DFT (PBEsol) predicts that BaCuInSn [R3m] (on the lattice of BaPdInSn) has a phonon-limited basal-plane resistivity at 300 K of 43.22 μΩ-cm, a phonon-induced electrical resistivity in the c direction at 300 K of 107.1 μΩ-cm, an EPC constant λ of 0.412 and a mean free path of electrons at 300 K of 6.731 nm. DFT (PBEsol) predicts that D022 VNi3 [I4/mmm] has a phonon-limited basal-plane resistivity at 300 K of 14.12 μΩ-cm, a phonon-induced electrical resistivity in the c direction at 300 K of 13.48 μΩ-cm, an EPC constant λ of 0.189 and a mean free path of electrons at 300 K of 9.279 nm. r2SCAN meta-GGA predicts that Mo2BP [P63/mmc] has a phonon-limited basal-plane resistivity at 300 K of 48.33 μΩ-cm, a phonon-induced electrical resistivity in the c direction at 300 K of 26.71 μΩ-cm, an EPC constant λ of 1.223 and a mean free path of electrons at 300 K of 2.385 nm. r2SCAN meta-GGA gives HfLiZn [P-6m2, No. 187] a phonon-limited basal-plane resistivity at 300 K of 158.5 μΩ-cm, a phonon-induced electrical resistivity in the c direction at 300 K of 25.55 μΩ-cm, an EPC constant λ of 1.133 and a mean free path of electrons at 300 K of 2.702 nm. r2SCAN meta-GGA gives Ti$_{3}$Ru$_{4}$Cu [R-3m, No. 166] a phonon-limited basal-plane resistivity at 300 K of 25.68 μΩ-cm, a phonon-induced electrical resistivity in the c direction at 300 K of 30.83 μΩ-cm, an EPC constant λ of 0.419 and a mean free path of electrons at 300 K of 6.593 nm. r2SCAN meta-GGA gives CuInSn [P42/mmc] (on the lattice of AuInSn) a phonon-limited basal-plane resistivity at 300 K of 12.94 μΩ-cm, a phonon-induced electrical resistivity in the c direction at 300 K of 14.17 μΩ-cm, an EPC constant λ of 0.652 and a mean free path of electrons at 300 K of 8.112 nm. r2SCAN meta-GGA gives HfNi$_{4}$Al$_{3}$ [P4/mmm, No. 123] a phonon-limited basal-plane resistivity at 300 K of 20.45 μΩ-cm, a phonon-induced electrical resistivity in the c direction at 300 K of 22.27 μΩ-cm, an EPC constant λ of 0.419 and a mean free path of electrons at 300 K of 5.697 nm. r2SCAN meta-GGA gives CaGa$_{3}$Al$_{4}$ [P4/mmm, No. 123] a phonon-limited basal-plane resistivity at 300 K of 14.28 μΩ-cm, a phonon-induced electrical resistivity in the c direction at 300 K of 67.17 μΩ-cm, an EPC constant λ of 0.352 and a mean free path of electrons at 300 K of 11.24 nm. DFT (PBEsol) gives LuTiSi [P4/nmm, No. 129] (with the lattice vectors of LuTiGe) a phonon-limited basal-plane resistivity at 300 K of 39.45 μΩ-cm, a phonon-induced electrical resistivity in the c direction at 300 K of 105.8 μΩ-cm, an EPC constant λ of 0.316 and a mean free path of electrons at 300 K of 3.986 nm. DFT (PBEsol) gives RuIrGa$_{2}$ [P4/mmm, No. 123] a phonon-limited basal-plane resistivity at 300 K of 5.455 μΩ-cm, a phonon-induced electrical resistivity in the c direction at 300 K of 6.583 μΩ-cm, an EPC constant λ of 0.233 and a mean free path of electrons at 300 K of 19.77 nm. DFT (PBEsol) gives LaPt$_{3}$Cu$_{2}$ [P6/mmm, No. 191] (remark: doubtful) a phonon-limited basal-plane resistivity at 300 K of 30.99 μΩ-cm, an EPC constant λ of 0.387 and a mean free path of electrons at 300 K of 6.827 nm. DFT (PBEsol) predicts that Ta$_{2}$CoAl$_{3}$ [R-3m, No. 166] (under an applied pressure of 7.5 GPa) has a phonon-limited basal-plane resistivity at 300 K of 34.13 μΩ-cm, a phonon-induced electrical resistivity in the c direction at 300 K of 27.71 μΩ-cm, an EPC constant λ of 0.352 and a mean free path of electrons at 300 K of 4.290 nm. r2SCAN meta-GGA predicts that CaMgPd6 [P4/mmm] has a phonon-limited basal-plane resistivity at 300 K of 13.36 μΩ-cm, a phonon-induced electrical resistivity in the c direction at 300 K of 12.62 μΩ-cm, an EPC constant λ of 0.250 and a mean free path of electrons at 300 K of 13.61 nm. r2SCAN meta-GGA predicts that VW$_{3}$CN$_{3}$ [P-6m2, No. 187] has a phonon-limited basal-plane resistivity at 300 K of 19.24 μΩ-cm, a phonon-induced electrical resistivity in the c direction at 300 K of 14.73 μΩ-cm, an EPC constant λ of 0.489 and a mean free path of electrons at 300 K of 6.389 nm. r2SCAN meta-GGA gives V3SnC2 [P63/mmc] a phonon-limited basal-plane resistivity at 300 K of 31.87 μΩ-cm, a phonon-induced electrical resistivity in the c direction at 300 K of 89.10 μΩ-cm, an EPC constant λ of 0.769 and a mean free path of electrons at 300 K of 2.510 nm. r2SCAN meta-GGA gives ZrPt$_{5}$Sb [P4/mmm, No. 123] a phonon-limited basal-plane resistivity at 300 K of 41.42 μΩ-cm, a phonon-induced electrical resistivity in the c direction at 300 K of 50.09 μΩ-cm, an EPC constant λ of 0.351 and a mean free path of electrons at 300 K of 6.537 nm. r2SCAN meta-GGA gives Ti$_{3}$Mo$_{2}$Rh [P4/mmm, No. 123] a phonon-limited basal-plane resistivity at 300 K of 20.85 μΩ-cm, a phonon-induced electrical resistivity in the c direction at 300 K of 44.58 μΩ-cm, an EPC constant λ of 0.720 and a mean free path of electrons at 300 K of 3.298 nm. r2SCAN meta-GGA gives Hf2GaN [R3m] (at 2.5 GPa) a phonon-limited basal-plane resistivity at 300 K of 18.84 μΩ-cm, a phonon-induced electrical resistivity in the c direction at 300 K of 36.90 μΩ-cm, an EPC constant λ of 0.379 and a mean free path of electrons at 300 K of 7.421 nm. r2SCAN meta-GGA gives Ta3Pd2 [I4/mmm] a phonon-limited basal-plane resistivity at 300 K of 15.72 μΩ-cm, a phonon-induced electrical resistivity in the c direction at 300 K of 42.10 μΩ-cm, an EPC constant λ of 0.497 and a mean free path of electrons at 300 K of 5.832 nm. r2SCAN meta-GGA gives Y$_{2}$NiCuC [P4/mmm, No. 123] a phonon-limited basal-plane resistivity at 300 K of 33.43 μΩ-cm, a phonon-induced electrical resistivity in the c direction at 300 K of 14.55 μΩ-cm, an EPC constant λ of 0.402 and a mean free path of electrons at 300 K of 5.426 nm. r2SCAN meta-GGA predicts that B4N3As [P3m1] (+2.4% biaxial strain in the (0001) plane) has a phonon-limited basal-plane resistivity at 300 K of 55.73 μΩ-cm, a phonon-induced electrical resistivity in the c direction at 300 K of 128.4 μΩ-cm and a mean free path of electrons at 300 K of 7.811 nm. r2SCAN meta-GGA predicts that TaNb2MoP4 [P3m1] (on the lattice of TaW2MoP4) has a phonon-limited basal-plane resistivity at 300 K of 24.29 μΩ-cm, a phonon-induced electrical resistivity in the c direction at 300 K of 22.28 μΩ-cm, an EPC constant λ of 0.193 and a mean free path of electrons at 300 K of 11.97 nm. r2SCAN meta-GGA predicts that BaSrPtZn [R3m] has a phonon-limited basal-plane resistivity at 300 K of 36.64 μΩ-cm, a phonon-induced electrical resistivity in the c direction at 300 K of 39.13 μΩ-cm, an EPC constant λ of 0.217 and a mean free path of electrons at 300 K of 9.290 nm. r2SCAN meta-GGA gives Pd$_{5}$AgSe [P4/mmm, No. 123] a phonon-limited basal-plane resistivity at 300 K of 13.97 μΩ-cm, a phonon-induced electrical resistivity in the c direction at 300 K of 10.05 μΩ-cm, an EPC constant λ of 0.212 and a mean free path of electrons at 300 K of 12.61 nm. r2SCAN meta-GGA predicts that Nb$_{5}$Ru [P4/mmm, No. 123] has a phonon-limited basal-plane resistivity at 300 K of 11.07 μΩ-cm, a phonon-induced electrical resistivity in the c direction at 300 K of 21.99 μΩ-cm, an EPC constant λ of 0.506 and a mean free path of electrons at 300 K of 6.795 nm. r2SCAN meta-GGA predicts that HfZrCSb [P6$_{3}$mc, No. 186] has a phonon-limited basal-plane resistivity at 300 K of 22.37 μΩ-cm, a phonon-induced electrical resistivity in the c direction at 300 K of 34.48 μΩ-cm, an EPC constant λ of 0.562 and a mean free path of electrons at 300 K of 5.448 nm. r2SCAN meta-GGA gives W$_{2}$AlSi$_{3}$ [P4mm, No. 99] a phonon-limited basal-plane resistivity at 300 K of 18.71 μΩ-cm, a phonon-induced electrical resistivity in the c direction at 300 K of 56.13 μΩ-cm, an EPC constant λ of 0.271 and a mean free path of electrons at 300 K of 8.275 nm. In experiments on Ti (P63/mmc), the resistivity is 46.9 μΩ cm (hcp (α), single crystal, in the basal plane, 300 K), the resistivity is 48 μΩ cm (single crystal, along c, 273 K) and the electron–phonon coupling constant is 0.38 (empirical, from tunnelling, Tc and specific heat). DFT (PBEsol) gives alpha-titanium (remark: doubtful) a phonon-limited basal-plane resistivity at 300 K of 54.82 μΩ-cm, a phonon-induced electrical resistivity in the c direction at 300 K of 51.90 μΩ-cm, an EPC constant λ of 0.678 and a mean free path of electrons at 300 K of 2.453 nm. r2SCAN meta-GGA gives Ta2CdC [P63/mmc] a phonon-limited basal-plane resistivity at 300 K of 45.31 μΩ-cm, a phonon-induced electrical resistivity in the c direction at 300 K of 35.59 μΩ-cm, an EPC constant λ of 0.235 and a mean free path of electrons at 300 K of 9.477 nm. r2SCAN meta-GGA gives HfTaIr$_{4}$Zn$_{2}$ [P4/mmm, No. 123] a phonon-limited basal-plane resistivity at 300 K of 21.92 μΩ-cm, a phonon-induced electrical resistivity in the c direction at 300 K of 3.814 μΩ-cm, an EPC constant λ of 0.221 and a mean free path of electrons at 300 K of 17.49 nm. DFT (PBEsol) gives Ba$_{2}$AgSi [R3m, No. 160] (remark: doubtful) a phonon-limited basal-plane resistivity at 300 K of 40.08 μΩ-cm, a phonon-induced electrical resistivity in the c direction at 300 K of 149.5 μΩ-cm, an EPC constant λ of 0.186 and a mean free path of electrons at 300 K of 9.167 nm. r2SCAN meta-GGA gives Ca2RhAl3 [R-3m] a phonon-limited basal-plane resistivity at 300 K of 22.54 μΩ-cm, a phonon-induced electrical resistivity in the c direction at 300 K of 18.14 μΩ-cm, an EPC constant λ of 0.357 and a mean free path of electrons at 300 K of 8.431 nm.